Simulation summary

Within r²SCAN, ordered NiSe0.5S0.5 (space group P-6m2) is found to have a calculated bandgap energy of 0.39 eV.
NaBeAs (space group P63/mmc) was studied in r2SCAN+rVV10, where its cell volume per atom equals 18.4 Å3/atom. When it is measured, the volume is 18.85 Å³/atom (diffraction).
Within r2SCAN+rVV10, CsCrCl3 (space group C2221) is found to have a calculated bandgap energy of 0.32 eV.
Within r2SCAN+U+rVV10, Ca2FeSeCl4 (space group P-1) is found to have a calculated lowest direct bandgap of 1.95 eV.